First-principles data

Crystal; Space group; System; expt.; Theory; Remark; Volume [Å³/atom]
rhombohedral NbTaCN; R3m; -; -; PET-OMat-S (machine-learned potential); -; 11.2
rhombohedral Ni-Al compound NiAl6; R-3m; (0001) biaxial strain, ε = -3.6%; -; SevenNet-l3i5 (machine-learned potential); -; 14.7
orthorhombic hafnium tin oxide (HfSnO4); Cmmm; -; -; DFT (LDA); -; 12.2
trigonal zinc sulfide (ZnS); P3m1; (0001) biaxial strain, ε = +2.4%; unstrained ZnS (P63mc): volume 19.81 Å³/atom (diffraction); DFT-PBE; -; 20.9
brookite TiO2; Pbca; +1% biaxial strain in the (001) plane; unstrained TiO2 (Pbca): volume 10.72 Å³/atom (diffraction); DFT-PBEsol; -; 10.8
orthorhombic potassium silver vanadium selenide (K2AgVSe4); Fddd; (001) biaxial strain, ε = -3%; unstrained K2AgVSe4 (Fddd): volume 28.67 Å³/atom (diffraction); DFT-PBEsol; -; 26.7
trigonal Co-Pd compound Co5Pd; P-3m1; -0.8% uniaxial deformation along [1-100]; -; EAM (force field); -; 11.9
rhombohedral tin lead silicide (Sn2PbSi); R3m; -; -; PET-OMAD-S (machine-learned potential); -; 32.2
GaAlO3; R3m; -; -; DFT-PBE; -; 9.9
rhombohedral Hf-Nb compound HfNb; R-3m; -; -; PET-OMat-S (machine-learned potential); -; 20.5
orthorhombic tridymite (SiO2); C2221; +1.5% uniaxial strain along [100]; unstrained SiO2 (C2221): volume 15.08 Å³/atom (diffraction); PET-MAD-S 1.6 (machine-learned potential); -; 15.1
monoclinic indium aluminum nitride (In3AlN4); Cm; -; -; revPBE; -; 14.8
tetragonal vanadium tungsten oxide (VWO5); I4mm; P = 20 GPa; -; DFT-PBEsol; -; 14.1
trigonal Si4Ge2CSn; P3m1; P3m1-ordered, unlike-pair fraction 31%; -; PET-MAD-S 1.6 (machine-learned potential); -; 19.7
tetragonal strontium titanium tantalum oxide (Sr2TiTaO6); P4/mmm; (001) biaxial strain, ε = +1.5%; -; DFT-PBEsol; -; 12.8
cubic SrZrO3; Pm-3m; -; SrZrO3 (Pnma): volume 13.79 Å³/atom (diffraction); DFT-PBE; -; 14.7
Sb4S3Te3; C2/m; at 2 GPa; -; PET-OMat-S+D3(BJ) (machine-learned potential); -; 26.9
beta-tin Si; I41/amd; +2.4% uniaxial strain along [110]; unstrained Si (Fd-3m): volume 20.02 Å³/atom (300 K, diffraction); DFT (r2SCAN); -; 15.4
MgCu2-type Pd2Ba; -; -; -; DFT (r2SCAN); -; 21.5
kesterite-type SnZnCu2Se4; -; -; SnZnCu2Se4 (I-42m): volume 22.93 Å³/atom (diffraction); DFT-PBE; -; 24.0
tetragonal barium lead niobium oxide (Ba2PbNb3O9); P4/mmm; -; -; DFT-PBEsol; -; 13.4
trigonal cadmium zinc telluride (CdZn3Te4); P3m1; -; -; DFT-PBE; -; 31.2
In2PSb; R3m; -; -; CHGNet 0.3.0 (machine-learned potential); -; 30.7
ScCu4In3O8; C2/m; -; -; DFT-PBE; -; 13.9
cubic potassium iron sulfide (KFe2S6); Fd-3m; P = 8 GPa; -; CHGNet 0.3.0 (machine-learned potential); not the ground state; 17.2
wurtzite AlAs; -; -; AlAs (F-43m): volume 22.67 Å³/atom (diffraction); GFN1-xTB (tight binding); -; 21.7
cubic vanadium nitride (VN); Fm-3m; P = 9 GPa; VN (Fm-3m) at ambient pressure: volume 8.79 Å³/atom (diffraction); PET-OMAD-S (machine-learned potential); -; 8.2
tetragonal In2PAs; P-4m2; P = 4 GPa; -; DFT-PBEsol; -; 25.7
VSnS4; P3m1; -0.75% biaxial strain in the (0001) plane; -; PET-OMat-S+D3(BJ) (machine-learned potential); -; 19.7
trigonal In2SeS; P3m1; -; -; DFT (LDA); -; 26.4
tetragonal SiS2; P42/mnm; -; SiS2 (I-42d): volume 21.34 Å³/atom (diffraction); DFT (LDA); -; 17.0
tetragonal barium europium fluoride (Ba3EuF8); P4mm; -; -; PBE+U; -; 18.0